Calculated properties

cubic PbZrO3 [Pm-3m] by PET-OMat-S (machine-learned potential) => volume per atom 15 Å³/atom [experiment: PbZrO3 (Pbam): volume 14.25 Å³/atom (300 K, diffraction)]
ordered In0.5Ga0.5N [#156] by r2SCAN => volume per atom 13 Å³/atom
Ti2TaHfSi4 [Pmmm], +2% biaxial strain in the (001) plane by PBE => volume per atom 16 Å³/atom
CaZn3O4 [#38] by r2SCAN => volume per atom 13 Å³/atom
Cd3B2Pb3C2 [#187], at 12 GPa by PBE => volume per atom 18 Å³/atom
Pb2SnNb3O9 [#164], +2% uniaxial strain along [11-20] by PET-OMAD-S (machine-learned potential) => volume per atom 13 Å³/atom
ordered Cd0.4Zn0.6S [#160], -2% biaxial strain in the (11-20) plane by WC => volume per atom 21 Å³/atom
ordered W0.25Mo0.75Te2 [#44] by rev-vdW-DF2 => volume per atom 25 Å³/atom